DFT results

compound; space group; case; functional; remark; result; lab value
TlMnF3; Pm-3m; +2% uniaxial strain along [001], other dimensions held; PBEsol; -; "largest local spin magnetic moment μ_spin 4.485 μB; MAE per atom (> 0 for easy axis) -0.001 meV atom⁻¹; MAE per unit volume (positive for easy-axis anisotropy) -0.015 MJ/m³; element-resolved orbital moment for the most magnetic element 0.000 μB; strain energy E_s 1.412 meV atom⁻¹; axial stress under uniaxial loading (tensile positive) 2.123 GPa"; unstrained TlMnF3 (Pm-3m): ordered moment 4.9 μB (for Mn, neutron powder diffraction)
rhombohedral barium osmium fluoride BaOsF6; R-3m, #166; P = 10 GPa; r2SCAN+D3(BJ)-ATM; doubtful: the result may have an error that comes from the set-up or the analysis; largest local spin magnetic moment μ_spin 1.185 μB; -
hexagonal plutonium chloride PuCl3; P63/mmc, #194; -; HISS; -; largest local spin magnetic moment μ_spin 4.775 μB; -
tetragonal Pu2SOCl2; P-4m2, #115; -; HSE12s; -; largest local spin magnetic moment μ_spin 4.685 μB; -
trigonal barium strontium iron oxide BaSrFe4O8; P-31m, #162; -; LDA; not the ground state; largest local spin magnetic moment μ_spin 3.825 μB; -
trigonal strontium manganese telluride SrMn2Te3; P-3m1, #164; -; mTASK; not the ground state; largest local spin magnetic moment μ_spin 4.655 μB; -
Sc2MnAuC; P4/mmm; -; HSE06; "not the ground state; doubtful"; largest local spin magnetic moment μ_spin 3.252 μB; -
MnNi2Li; Fm-3m; -; PBEsol+SOC; -; "largest local spin magnetic moment μ_spin 3.045 μB; max. abs. orbital moment on a single atom 0.027 μB"; -
triclinic NbMnCdZnO6; P1, #1; FM state; HISS; -; largest local spin magnetic moment μ_spin 3.468 μB; -
tetragonal calcium manganese oxide Ca2MnO4; I4/mmm, #139; at the lattice parameters of Ca2TaO4; HSE06; -; largest local spin magnetic moment μ_spin 2.807 μB; unstrained Ca2MnO4 (tetragonal, I4/mmm): ordered moment 2 μB (for Mn, 4.2 K)
Np2S5; P42/nmc; -; rVV10; doubtful: the k-mesh, or the interpolation on it, may be too coarse; largest local spin magnetic moment μ_spin 2.957 μB; -
CdMnGe; P4/nmm; on the lattice of CdMnSi; r2SCAN; doubtful; largest local spin magnetic moment μ_spin 3.120 μB; -
triclinic C6H8Cl6Cu2N4; P-1, #2; (001)-plane biaxial strain: -1.6%; HSE06+D3(BJ); not the ground state; largest local spin magnetic moment μ_spin 0.639 μB; -
RuGaO4; P21/c; -; HSE06; -; largest local spin magnetic moment μ_spin 0.716 μB; -
orthorhombic VBr2I; Ama2, #40; collinear uudd ordering; LDA; -; "largest local spin magnetic moment μ_spin 1.625 μB; energy relative to the ferromagnetically initialized solution 14.98 meV per V atom"; -
tetragonal cesium manganese fluoride Cs2MnF4; I4/mmm, #139; -; rSCAN; -; largest local spin magnetic moment μ_spin 4.611 μB; -
triclinic C10H24Cu2N4O8; P-1, #2; P = 4 GPa; MVS; not the ground state; largest local spin magnetic moment μ_spin 0.002 μB; -
cubic cadmium cobalt aluminum oxide CdCoAl4O8; F-43m, #216; at the lattice parameters of CoCuAl4O8; HSE06; -; largest local spin magnetic moment μ_spin 2.683 μB; -
rhombohedral Mn2HgGeO6; R3, #146; -; r2SCAN; -; largest local spin magnetic moment μ_spin 4.459 μB; -
cubic scandium titanium oxide Sc3TiO; Pm-3m, #221; -; HSE06; "not the ground state; doubtful: differences from other cells or methods may come from unequal k-meshes, smearings or other settings"; largest local spin magnetic moment μ_spin 1.839 μB; -
CrSI; Pmmn; -; r2SCAN+rVV10; -; largest local spin magnetic moment μ_spin 3.079 μB; -
monoclinic nickel gallium sulfide NiGa2S4; C2/m, #12; (001)-plane biaxial strain: -3%; HSE06+D3(BJ); -; largest local spin magnetic moment μ_spin 1.445 μB; -
cubic magnesium manganese fluoride MgMnF6; Fm-3m, #225; collinear uudd ordering; LDA; -; "largest local spin magnetic moment μ_spin 2.564 μB; ΔE vs. the calculation with initially parallel spins -4.868 meV per Mn atom"; -
monoclinic C16H28CuN2O2; C2/c, #15; -2.25% biaxial strain in (100), no Poisson relaxation; Hartree-Fock; -; largest local spin magnetic moment μ_spin 0.930 μB; -
rhombohedral magnesium nickel gallium oxide Mg2NiGaO6; R3, #146; at the lattice parameters of Mg2PtGaO6; PBEsol; -; largest local spin magnetic moment μ_spin 0.253 μB; -
Sn2Cr3Se8; C2/m; -; M06-SX; -; largest local spin magnetic moment μ_spin 3.369 μB; -
tetragonal Gd2S2Te; I4/mmm, #139; -; HSE06; -; largest local spin magnetic moment μ_spin 6.876 μB; -
monoclinic C18H19F2FeN6O3S2; Cc, #9; -; LDA+U; -; largest local spin magnetic moment μ_spin 4.152 μB; -
monoclinic indium iron gallium fluoride InFeGaF6; C2, #5; -; rMS-RPBEl; -; largest local spin magnetic moment μ_spin 3.713 μB; -
rhombohedral titanium vanadium molybdenum oxide TiV2MoO6; R3, #146; -; HSE06; doubtful; largest local spin magnetic moment μ_spin 2.122 μB; -
A-type Dy2O3; -; at the lattice parameters of Pm2O3; HSE06; -; largest local spin magnetic moment μ_spin 4.916 μB; -
L12 Pt3Co; -; +1.5% uniaxial strain parallel to [110]; PBEsol; -; "largest local spin magnetic moment μ_spin 1.917 μB; axial stress under uniaxial loading (tensile positive) 4.068 GPa"; unstrained Pt3Co (Cu3Au type, Pm-3m): ordered moment 1.64 μB (for Co, atomically ordered)